DFT results

We ran LDA on Ba2RuTaO6 (P4/mmm) and found that its net spin moment is 0.08 μ_B/atom.

When rock-salt NiO (biaxially strained by -0.75% in the (001) plane) is calculated with rev-vdW-DF2 (remark: not the ground state), the net spin moment is 0.52 μ_B/atom.

When simple cubic Ge (Pm-3m) is calculated with GGA-PBEsol, the density of states within about 0.4 eV of the Fermi energy is 0.480 states/eV per atom.

We ran r²SCAN on O3-NaCoO2 (R-3m) (+1.6% uniaxial strain along [1-100]) and found that its atomic volume is 9.4 Å3/atom.

We ran optB88-vdW on W2MoGe3Si3 (I4mm) and found that its density of states within about 0.2 eV of the Fermi energy is 0.177 states/eV per atom.

We ran r²SCAN on CoNiGeSi (P2_1/m) (in the unit cell of PtNiGeSi) and found that its density of states within about 0.2 eV of the Fermi energy is 0.337 states/eV per atom.

We ran HSE06@PBE on ordered AlP0.5As0.5 (P-4m2) (in the unit cell of Ga2PAs) and found that its calculated bandgap energy is 1.88 eV.

We ran GGA-PBEsol on LiNiO2 (Imma) and found that its density of states within about 0.4 eV of the Fermi energy is 0.475 states/eV per atom, its spin polarization near the Fermi level is 21.96 %, its highest spin moment of any atom is 0.373 μ_B and its energy difference ΔE with respect to the R-3m ordered configuration is 40.77 meV/atom.

We ran GGA-PBEsol on Fe2Co3Ga (P4/mmm) (+1.5% biaxial strain in the (100) plane) and found that its atomic volume is 11.3 Å3/atom.

We ran MACE-MPA-0 (machine-learned potential) on Sn2BiTaO6 (Amm2) (remark: without LO-TO splitting) and found that its highest phonon wavenumber at q = 0 (without LO–TO splitting) is 752 cm-1.

We ran GGA-PBE on Fe3TlTe3 (P63/m) (+1.6% uniaxial strain along [0001]) and found that its mean lateral strain ε_lat is -0.412 %.

When Hf2Ni3Si4 (Cmce) (+1% biaxial strain in the (001) plane) is calculated with GGA-PBE, the lattice constant a is 5.243 Å, the length of lattice vector b is 13.82 Å, the c-axis lattice parameter is 6.831 Å, the theoretical density is 8.662 g/cm³, the average nearest-neighbor distance ⟨d_NN⟩ is 2.429 Å and the shortest Si nearest-neighbour distance is 2.311 Å.

We ran LDA on TaMoS2Se2 (P3m1) (at a pressure of 3 GPa) and found that its density of states within about 0.2 eV of the Fermi energy is 0.439 states/eV per atom.

When MnZrO3 (R3c) is calculated with GGA-PBE, the calculated min. direct gap is 2.039 eV.

We ran GGA-PBEsol on a 2D form of HfSeTe and found that its workfunction is 4.82 eV.

We ran r2SCAN+rVV10 on BP (P6_3/mmc) and found that its energy difference ΔE with respect to the wurtzite phase is 405.5 meV/atom.

When TiSiC2 (Cm) (at 6 GPa) is calculated with r²SCAN (remark: doubtful), the CBM effective mass is 5.09 mₑ.

When PtNi3SiGe3 (Pm) (uniaxial [001] strain of -2.4%, laterally clamped) is calculated with GGA-PBE, the average nearest-neighbor distance ⟨d_NN⟩ is 2.368 Å, the shortest Pt nearest-neighbour distance is 2.450 Å and the longest center-to-vertex distance in the Pt coordination polyhedron is 2.885 Å.

We ran HSE03 on BaPbTi2O6 (Amm2) ((001) in-plane biaxial strain of +1.5%, no out-of-plane cell relaxation) and found that its calculated min. direct gap is 3.576 eV.

We ran HSE06@PBE on KLaZr2O6 (P4/mmm) and found that its calculated bandgap energy is 4.90 eV.

We ran GGA-PBEsol on a 2D form of ZrMoSe4 (in-plane uniaxial ε = +2%, ⊥ shortest lattice translation, other dimensions kept constant) and found that its density of states within about 0.2 eV of the Fermi energy is 0.560 states/eV per atom, its strain-induced change in total energy is 2.690 meV/atom and its in-plane uniaxial stress (+ tensile, − compressive) is 1.350 N/m.

When 6H-CdI2 (P-3m1) (+1.5% biaxial strain in the (0001) plane) is calculated with HSE06@PBE, the calculated min. direct gap is 3.154 eV. When CdI2 (P63mc) is measured, the smallest direct gap is 3.8 eV (at an unstated temperature, by optical reflectivity, on a single crystal).

We ran GGA-PBE on Cu2TlSe2 (I4/mmm) (-2.4% biaxial strain in the (100) plane) and found that its density of states within about 0.2 eV of the Fermi energy is 0.509 states/eV per atom, its strain-induced change in total energy is 5.602 meV/atom and its ⟨σ_∥⟩ (tension positive) is -1.743 GPa.

We ran mBJ on K2CdSe2O6 (R-3m) (+1% biaxial strain in the (0001) plane, other dimensions held) and found that its calculated min. direct gap is 5.377 eV.